Crystal	Symmetry	System	Functional	Average volume per atom [Å³/atom]	experimental value
PbSiC2	P3m1	-	PET-MAD-S 1.6 (machine-learned potential)	14.2	-
cubic intermetallic WCu	#221	-	DFT (PBE)	14.0	-
orthorhombic zirconium hafnium titanium oxide (Zr₂HfTiO₈)	#71	-	PET-MAD-S 1.6+D3(BJ) (machine-learned potential)	12.1	-
Ga2AlN3	R3	-	DFT (PBEsol)	11.1	-
monoclinic AlGaInS₆Sc	#8	-	DFT (PBE)	20.8	-
cubic intermetallic LiPdGa₂	#225	external pressure of 5 GPa	SCAN	13.4	LiPdGa2 (Fm-3m) at ambient pressure: volume = 13.87 Å³/atom (diffraction)
cubic BaBiNaO₆Ti	#216	uniaxial strain ε = -2% along [001]	DFT (PBE)	13.5	-
monoclinic C₂GeSi₂Sn	#8	under biaxial strain of +0.75% in the (100) plane	DFT (PBE)	15.7	-
hcp lithium	#194	-	DFT (PBEsol)	20.4	volume = 21.34 Å³/atom (78 K, diffraction)
trigonal C₄MoSi₂W	#156	under biaxial strain of -1% in the (0001) plane	DFT (PBEsol)	11.2	-
tetragonal intermetallic RhPtAl₂	#123	under biaxial strain of -2.25% in the (001) plane	DFT (PBE)	14.1	-
Sr2BiTaO6	Pmm2	-	r2SCAN+rVV10	16.5	-
cubic lead tungsten sulfide (Pb₃WS₆)	#225	-	DFT (PBE)	26.3	-
rhombohedral BLaO₆Sc₂	#155	-	MACE-MPA-0 (machine-learned potential)	12.3	-
hexagonal cadmium sulfide (CdS)	#186	-	PET-MAD-S 1.6 (machine-learned potential)	25.4	CdS (F-43m): volume = 24.81 Å³/atom (diffraction)
rhombohedral C₃Hf₂NTi₂	#160	-	DFT (PBE)	11.2	-